{"compound": "Ni2NbAl", "space_group": "Fm-3m", "method": "PBEsol", "remark": "the lattice has imaginary phonons at 295 K in one or more functionals", "lattice constant a [angstrom]": 5.9265, "experiment": "a = 5.97 Å"}
{"compound": "GaP(001)-(2×2), H-covered", "system": "reaction Mg(C5H5)2(g) + H* → MgC5H5* + C5H6(g) (exchange with a surface group; the molecule's C atom bonds to the surface group's H atom, and the rest of the molecule stays on the surface) at a surface P atom, each dimer carrying one hydrogen atom, supercell area 1.18 nm²", "method": "r²SCAN+rVV10", "remark": "not checked against measurements", "activation energy from the adsorbed state [eV]": 1.05, "TS energy vs. separated reactants [eV]": 0.33, "E_b,rev referenced to the adsorbed products [eV]": 0.59, "overall activation energy, largest rise from any state to a later one, with desorption included [eV]": 1.05}
{"compound": "CuAu-I ordered InGaAs2", "space_group": "P-4m2", "system": "S on As's site, In and Ga in alternate (001) planes (the real alloy is mostly random), charge +1, atom: As with 2 Ga at 2.48 Å and 2 In at 2.61 to 2.64 Å, 4.1 Å from the defect", "method": "PBEsol ΔSCF on r²SCAN geometries", "remark": "such values missed their lab check; one k-point can split like atoms by about 0.3 eV", "ΔE_B(As 3d) relative to the perfect crystal [eV]": 0.26}
{"compound": "gaseous POBr", "system": "name: bromooxophosphorus", "method": "ωB97M-V//ωB97X-D3(BJ)", "Br 4p weight in the hole orbital created by vertical ionization [%]": 36, "O 2p weight in the hole orbital created by vertical ionization [%]": 33, "P 3s weight in the hole orbital created by vertical ionization [%]": 14, "P 3p weight in the hole orbital created by vertical ionization [%]": 13, "RMS radius of the vertically ionized orbital [angstrom]": 1.8}
{"compound": "2H-MoS2:As (P63/mmc, [As] = 7.7×10²⁰ cm⁻³, 2.08% of S sites)", "system": "layered bulk, neutral dopants in a periodic supercell, undoped r2SCAN+rVV10 lattice parameters, without SOC", "method": "r²SCAN on r²SCAN+rVV10 geometries", "remark": "the same calculation in HSE06 missed its lab check", "hole optical effective mass [m_e]": 0.892, "intraband plasma frequency [eV]": 1.09}
{"compound": "alpha-GaN", "system": "Ru-for-Ga substitution, charge +1, defect conc. 1E20 cm-3, w/o free-carrier scattering", "method": "HSE06 (partly with r²SCAN force constants) + T-matrix and Boltzmann transport", "remark": "the same calculation in r2SCAN missed its lab check on dopants that give free carriers; the defect's scattering is probably a little low; from a small supercell, whose images affect the defect strongly", "lattice thermal conductivity perpendicular to the c axis at 300 K [W m⁻¹ K⁻¹]": 154, "phonon thermal conductivity parallel to the c-axis at T = 300 K [W m⁻¹ K⁻¹]": 140}
{"compound": "an adlayer of CHC on Si-terminated C54-TiSi2(111)", "system": "1.36 nm² cell", "method": "r²SCAN+rVV10//rev-vdW-DF2", "remark": "not checked against measurements; the surface itself rearranges; a forced packing, past saturation", "average formation energy per adsorbate at a coverage of 12.5 nm⁻², relative to gas-phase CH4 and H2 [eV]": 4.12}
{"compound": "IrSi", "space_group": "Pnma", "system": "Ir self-interstitial", "method": "RPBE", "remark": "the same calculation in r2SCAN missed its lab check on diffusion in compounds; the perfect crystal would probably distort at 0 K; a lower path may exist; the crystal distorts easily, so it may depend on the cell", "E_m (∥ a) [eV]": 2.01, "migration barrier along c [eV]": 2.01}